HSE06 hybrid DFT gives orthorhombic perovskite InYO3 a volume of 12.9 Å³ per atom. Experimentally, InYO3 (P63cm) has a volume of 13.86 Å³/atom (diffraction).

GGA-PBEsol gives NaHClBr (Cm) (-0.75% biaxial strain parallel to (100)) an energy relative to the unstrained cell of 0.048 meV/atom and a mean in-plane stress, positive in tension of -0.045 GPa.

r2SCAN meta-GGA gives InPS3Se (P1) (uniaxially strained by -3% along [001]) a volume of 25.7 Å³ per atom.

r2SCAN+D3(BJ) predicts that Ti3S3Se2Te (R3) (at 1 GPa) has a volume of 20.9 Å³ per atom.

LAK predicts that CdGeN2 (I-42d) has a calculated smallest direct gap of 1.355 eV.

N12-SX predicts that TlYSTe (R3m) has a calculated smallest direct gap of 3.252 eV and a hole mass (harmonic mean over directions) of 0.373 m_e.

GGA-PBEsol predicts that MoP2 (Cmc2_1) (-2% biaxial strain parallel to (100)) has a lowest optical phonon at the zone centre (negative if imaginary) of 222.9 cm⁻¹.

SevenNet-l3i5 (machine-learned potential) predicts that Na3PS3 (R3m) has an elastic constant C11 of 20.83 GPa, an elastic constant C12 of 9.85 GPa, an elastic constant C13 of 21.62 GPa, an elastic constant C33 of 41.37 GPa and an elastic constant C44 of -0.74 GPa.

GGA-PBEsol predicts that HfLuN (P-6m2) (lattice parameters set to ScHfN values) has a density of states within about 0.2 eV of the Fermi level of 0.347 states/eV per atom.

HSE06 hybrid DFT gives Hf2CS (R-3m) a calculated band gap of 0.00 eV.

DD-RSH-CAM predicts that ordered In0.25Al0.75Sb0.25As0.75 (P3m1) (ε_biax = +3% in the (10-10) plane, all other strains zero) has a calculated smallest direct gap of 0.798 eV.

MACE-MPA-0 (machine-learned potential) gives PdLaMgSi2 (I-4m2) an elastic constant C44 of 64.43 GPa, a Poisson's ratio (Hill average) of 0.255, a longitudinal speed of sound in a polycrystal of 5.506 km/s, a transverse speed of sound in a polycrystal of 3.156 km/s and an elastic Debye temperature of 388.1 K.

MGGAC gives AlMoO4 (Cmmm) a density of states within about 0.2 eV of the Fermi level of 0.170 states/eV per atom.

r2SCAN meta-GGA gives AlInTe2 (I222) (remark: doubtful: the cell and its end members may not have kept one structure) an energy of mixing from InTe and AlTe in the I4/mcm structure of 9.696 meV/atom.

r2SCAN+rVV10 predicts that Fr2AgAsCl6 (Fm-3m) (+2.4% biaxial strain in the (001) plane) has an energy relative to the unstrained cell of 5.083 meV/atom and a mean in-plane stress, positive in tension of 1.110 GPa.

GGA-PBEsol gives AlRu2Si (Fm-3m) (uniaxially strained by -0.5% along [110]) (remark: without LO-TO splitting) a highest zone-center phonon frequency of 360 cm⁻¹.